## Mo2CSi (space group P63/mmc)
DFT (PBEsol) results
lowest optical-branch frequency at the BZ center (negative for an imaginary mode): 82.73 1/cm

## CGe<sub>9</sub>Si<sub>2</sub> (space group P3m1, No. 156)
DFT (r2SCAN) results
ΔE<sub>f</sub>: 0.25 eV/atom

## ordered BaS<sub>0.5</sub>Te<sub>0.5</sub> (space group R3m, No. 160)
DFT (LDA) results
ΔE (vs. R-3m phase): 52.61 meV per atom

## Ba2IrZnN (space group P4/mmm)
SevenNet-l3i5 (machine-learned potential) results
cell volume per atom: 25.3 Å³/atom

## VMnGa (space group I4mm, No. 107)
PET-OMat-S (machine-learned potential) results
ΔE<sub>f</sub>: -0.24 eV/atom

## ordered Mg<sub>0.5</sub>Zn<sub>0.5</sub>O (space group P4/nmm, No. 129), (001)-plane biaxial strain: -1%
DD-RSH-CAM results
calculated lowest direct bandgap: 6.125 eV
experiment: Mg0.5Zn0.5O (alloy, P63mc): band gap 4.5 eV (film)

## Na2Li2ZrO4 (space group C2/m)
DFT (r2SCAN) results
static dielectric constant: 10.9

## SnTiSe<sub>2</sub>Te<sub>2</sub> (space group P2/m, No. 10)
optB88-vdW results
mean density of states in a window of roughly ±0.2 eV centred on E<sub>F</sub>: 0.395 states/eV per atom

## TiPdIrAu (space group I-4m2)
DFT (PBEsol) results
cell volume per atom: 15.0 Å³/atom

## Sc<sub>3</sub>GaAlN<sub>5</sub> (space group R3m, No. 160), uniaxial strain ε = +3% along [0001]
DFT (PBEsol) results
lowest optical-branch frequency at the BZ center (negative for an imaginary mode): 55.98 1/cm
mean electronic dielectric constant ε<sub>∞</sub>: 6.477
direction-averaged n(0): 2.545
birefringence (n<sub>e</sub> − n<sub>o</sub>): -0.068

## ordered Cd<sub>0.8</sub>Hg<sub>0.2</sub>Te (space group R3m, No. 160), pressure: 8 GPa
hybrid DFT (HSE06) results
remark: without LO-TO splitting
ω<sub>max</sub>(Γ): 190 1/cm

## LuIn<sub>2</sub>Al (space group P4/mmm, No. 123)
rVV10 results
remark: doubtful
mean magnitude of the group velocity on the Fermi surface: 7.148 10⁵ m/s

## Nb<sub>2</sub>AlC (space group R-3m, No. 166)
hybrid DFT (HSE06) results
mean density of states in a window of roughly ±0.2 eV centred on E<sub>F</sub>: 0.441 states/eV per atom
mean magnitude of the group velocity on the Fermi surface: 5.030 10⁵ m/s

## Ba<sub>2</sub>Zn<sub>2</sub>SiGe (space group P-6m2, No. 187)
DFT (r2SCAN) results
mean density of states in a window of roughly ±0.2 eV centred on E<sub>F</sub>: 0.213 states/eV per atom

## SiO<sub>2</sub> (space group P2<sub>1</sub>, No. 4), pressure: 16 GPa
DFT (r2SCAN) results
lowest optical-branch frequency at the BZ center (negative for an imaginary mode): 52.36 1/cm
mean electronic dielectric constant ε<sub>∞</sub>: 2.548
direction-averaged n(0): 1.596
experiment: SiO2 (amorphous) at ambient pressure: refractive index 1.46 (glass); SiO2 (α-quartz, P3121) at ambient pressure: electronic permittivity 2.4

## NbAu<sub>5</sub> (space group Cmmm, No. 65)
DFT (PBEsol) results
cell volume per atom: 17.1 Å³/atom

## NaScSe<sub>2</sub> (space group P-3m1, No. 164)
MS2 results
cell volume per atom: 23.1 Å³/atom

## TiCu2Al (space group Fm-3m), -1.5% uniaxial strain along [110]
DFT (LDA) results
cell volume per atom: 12.8 Å³/atom
experiment: unstrained TiCu2Al (Fm-3m): volume 13.66 Å³/atom (diffraction)

## Na<sub>2</sub>Pd<sub>3</sub>O<sub>4</sub> (space group Immm, No. 71), uniaxial strain ε = +1% along [001]
BLYP results
total energy per atom referenced to zero strain: 0.186 meV per atom
tension-positive uniaxial stress: 0.915 GPa

## TlInS (space group Cmcm, No. 63), (001)-plane biaxial strain: -0.8%
DFT (r2SCAN) results
largest S–ligand distance in the first coordination shell: 2.590 Å
out-of-plane strain ε<sub>⊥</sub> for the (001) orientation: 0.095 %

## Na<sub>6</sub>OTe<sub>2</sub> (space group Fm-3m, No. 225)
MACE-MPA-0 (machine-learned potential) results
bulk modulus B: 24 GPa

## MgRuIrAl (space group F-43m, No. 216)
TM results
ΔE<sub>f</sub>: -0.41 eV/atom

## Lu<sub>3</sub>YO (space group Pm-3m, No. 221), pressure: 0.5 GPa
PET-OMat-S (machine-learned potential) results
lowest optical-branch frequency at the BZ center (negative for an imaginary mode): 100.4 1/cm

## Ta2ZrWC2 (space group P3m1)
DFT (r2SCAN) results
ΔE<sub>f</sub>: -0.56 eV/atom